Task: estimate the rev-vdW-DF2 result for ordered Ti0.5Zr0.5Se2 in P-3m1.
Answer: average volume per atom 23.1 Å^3/atom
In experiments on Ti0.5Zr0.5Se2 (P2/m), the volume is 23.13 Å³/atom (diffraction).

Q: What does r2SCAN+D3(BJ)-ATM give for KBa4Sb3O in I4/mcm?
A: The average volume per atom is 36.1 Å^3/atom.

Task: estimate the DFT (PBE) result for NaLiNb2O6 in R3 (-1.5% uniaxial strain along [0001]).
Answer: average volume per atom 11.7 Å^3/atom

Task: estimate the DFT (PBEsol) result for Ta2NbN3 in Amm2.
Answer: average volume per atom 10.6 Å^3/atom

Task: estimate the DFT (PBE) result for ZnV2O6 in C2/m (+1.6% biaxial strain in the (100) plane) (remark: doubtful: this method may have relaxed the cell to another structure than the given one).
Answer: average volume per atom 13.7 Å^3/atom
In experiments on unstrained ZnV2O6 (C2), the volume is 11.07 Å³/atom (diffraction).

Task: estimate the DFT (r2SCAN) result for In2GaTe2Se in Immm (+1.5% uniaxial strain along [010]).
Answer: average volume per atom 27.3 Å^3/atom

Task: estimate the DFT (PBE) result for Ho12Mn2Pb3 in I4/mmm.
Answer: average volume per atom 27.6 Å^3/atom

Q: What does PET-MAD-S 1.6 (machine-learned potential) give for ScBa2NbO6 in P4/mmm (+3% biaxial strain in the (001) plane)?
A: The average volume per atom is 14.6 Å^3/atom.